{"formula": "PbBr2", "sg": "P6_3mc, No. 186", "case": "2D sheet, 2-layer-thick film", "xc": "HSE03", "theoretical smallest direct gap [eV]": 3.415, "experiment": "bulk PbBr2 (Pnma): optical gap 3.97 eV (8 K, polarized reflectance)"}
{"formula": "MnBi2Te4", "sg": "R-3m", "case": "sheet, 1 layer", "xc": "optB88-vdW", "electron affinity [eV]": 4.1}
{"formula": "AgInS2", "sg": "P3m1", "case": "(11-20) surface, 8.2 Å film", "xc": "PBEsol", "ionization potential [eV]": 5.7}
{"formula": "In", "sg": "R-3m, No. 166", "case": "(10-10) surface plane, t_film = 9.3 Å", "xc": "WC", "density of states within about 0.2 eV of the Fermi level [states/eV per atom]": 0.468}